DFT-PBEsol gives InGa2As3 (No. 8) (+0.8% biaxial epitaxial strain on (10-10), i.e. {211} referred to the cubic parent cell) a lattice parameter a of 7.062 Å, a b-axis lattice constant of 4.137 Å and a lattice parameter c of 10.17 Å.

rVV10 predicts that WMoS2Te2 (No. 156) has a lattice parameter a of 3.400 Å and a lattice parameter c of 13.23 Å.

DFT-PBE predicts that Al2PAs (P-4m2) has a lattice parameter a of 3.971 Å and a lattice parameter c of 5.619 Å.

DFT-PBEsol predicts that a substitutional copper dopant in fcc Ir (No. 225) (site fraction 1/27) has a lattice parameter a of 3.827 Å, a mean dopant-site bond length (CN = 12) of 2.707 Å and a relative change in volume per atom of -0.461 %.

DFT-PBEsol predicts that germanium at the aluminum position in CuAlSi2O6 (No. 15) (site fraction 1/4) has a lattice parameter a of 10.91 Å, a b-axis lattice constant of 10.87 Å, a lattice parameter c of 5.321 Å, a mean dopant-site bond length (CN = 4) of 1.910 Å and a relative change in volume per atom of -0.223 %.

DFT-PBE predicts that Hf3ZrO8 (P1) has a lattice parameter a of 5.062 Å, a b-axis lattice constant of 5.092 Å and a lattice parameter c of 5.281 Å.

DFT-PBEsol predicts that Zn3S2Se (Imm2) has a lattice parameter a of 3.850 Å, a b-axis lattice constant of 11.55 Å, a lattice parameter c of 5.441 Å, a ρ of 4.655 g/cm^3, an average nearest-neighbor distance ⟨dNN⟩ of 2.336 Å and a shortest interatomic distance of 2.319 Å.

DFT-PBEsol predicts that F substituting for O (site 2 of 3) in Ta2O5 (C2/m) (1 in 20) has a lattice parameter a of 8.432 Å, a b-axis lattice constant of 6.870 Å, a lattice parameter c of 5.515 Å, a mean dopant-site bond length (CN = 2) of 2.050 Å and a relative change in volume per atom of -1.905 %.

DFT (r2SCAN) predicts that ordered Ge0.8Si0.2 (No. 12) has a lattice parameter a of 13.18 Å, a b-axis lattice constant of 3.979 Å, a lattice parameter c of 9.730 Å and an angle β between the conventional lattice vectors a and c of 119.6 deg.

DFT-PBE predicts that CuNiAl (I4mm) has a lattice parameter a of 2.942 Å, a lattice parameter c of 8.424 Å, a ρ of 6.797 g/cm^3, an average nearest-neighbor distance ⟨dNN⟩ of 2.483 Å and a shortest interatomic distance of 2.457 Å.

DFT-PBE predicts that AgAlSb4O12 (No. 10) has a lattice parameter a of 4.595 Å, a b-axis lattice constant of 9.193 Å and a lattice parameter c of 5.281 Å.

DFT-PBEsol predicts that wurtzite AlAs (P63mc) has a lattice parameter a of 4.009 Å and a lattice parameter c of 6.588 Å.

DFT (LDA) gives manganese at the scandium position (site 3 of 3) in ordered Sc0.875Al0.125N (No. 65) (site fraction 1/14) a lattice parameter a of 6.202 Å, a b-axis lattice constant of 17.38 Å, a lattice parameter c of 3.098 Å, a mean dopant-site bond length (CN = 6) of 2.144 Å and a relative change in volume per atom of -1.613 %.

DFT-PBEsol predicts that gallium at the platinum position in PtNiGeSi (No. 31) (site fraction 1/8) has a lattice parameter a of 3.515 Å, a b-axis lattice constant of 5.555 Å, a lattice parameter c of 5.796 Å, a mean dopant-site bond length (CN = 10) of 2.635 Å and a relative change in volume per atom of 0.497 %.

DFT-PBEsol predicts that Zn substituting for Ga in Al2InGaO6 (R3) (1 in 4) has a lattice parameter a of 5.046 Å, a lattice parameter c of 13.44 Å, a mean dopant-site bond length (CN = 6) of 2.083 Å and a relative change in volume per atom of 0.537 %.

DFT-PBEsol predicts that Si2CGe (P1) has a lattice parameter a of 3.403 Å, a b-axis lattice constant of 6.019 Å and a lattice parameter c of 9.413 Å.

DFT-PBEsol predicts that InAlO3 (R3c) has a lattice parameter a of 5.150 Å, a lattice parameter c of 13.34 Å, a ρ of 6.172 g/cm^3, an average nearest-neighbor distance ⟨dNN⟩ of 1.935 Å and an average distance from Al to its 6 nearest neighbors of 1.938 Å.

DFT-PBE gives Mg4TeSe3 (R3m) a lattice parameter a of 4.324 Å, a lattice parameter c of 42.47 Å, a ρ of 3.345 g/cm^3, an average nearest-neighbor distance ⟨dNN⟩ of 2.617 Å and a shortest interatomic distance of 2.594 Å.

DFT-PBEsol gives antimony at the zirconium position (site 1 of 2) in Zr3GeO8 (No. 65) (site fraction 1/12) a lattice parameter a of 6.704 Å, a b-axis lattice constant of 6.735 Å, a lattice parameter c of 6.325 Å, a mean dopant-site bond length (CN = 6) of 2.077 Å and a relative change in volume per atom of 0.187 %.

DFT-PBEsol predicts that PbPSe3 (No. 14) has a lattice parameter a of 6.944 Å, a b-axis lattice constant of 7.615 Å and a lattice parameter c of 11.67 Å. As measured, it has a = 6.91, b = 7.66, c = 11.819 Å (on the paper's own axes).

DFT-PBE predicts that ZnGeN2 (No. 160) has a lattice parameter a of 3.221 Å and a lattice parameter c of 15.97 Å.

DFT-PBEsol gives Sc substituting for Mg in MgO2 (R-3m) (1 in 8) a lattice parameter a of 3.184 Å, a lattice parameter c of 10.59 Å, a mean dopant-site bond length (CN = 6) of 2.102 Å and a relative change in volume per atom of 2.830 %.

DFT-PBE predicts that Ge substituting for Al (site 2 of 4) in GaAl2N3 (Cm) (1 in 8) has a lattice parameter a of 16.47 Å, a b-axis lattice constant of 3.182 Å, a lattice parameter c of 5.162 Å, a mean dopant-site bond length (CN = 4) of 1.986 Å and a relative change in volume per atom of 2.425 %.

DFT-PBE predicts that Ga substituting for Si in WSiC2 (P63mc) (12.5% Ga) has a lattice parameter a of 3.134 Å, a lattice parameter c of 11.25 Å, a mean dopant-site bond length (CN = 4) of 2.075 Å and a relative change in volume per atom of 1.530 %.